DFT results

compound	space group	system	measured	theory	result
Ge1 O6 Sn1 Ti2	Pm, #6	-	-	HLE17	calculated energy gap 2.2 eV
Heusler Co2MnGa	Fm-3m, #225	ε_[110] = +1.6%, uniaxial	unstrained Co2MnGa (Fm-3m): band gap = 0 eV (a metal, no gap)	HSE06	calculated energy gap 0.0 eV
Mg1 O3 Zn2	P3m1, #156	-	-	vdW-DF	average volume per atom 13 Å^3/atom
Ag1 Ca4 Pd4 Zn1	C2/m, #12	-	-	r2SCAN+D3(BJ)	formation energy -0.7 eV/atom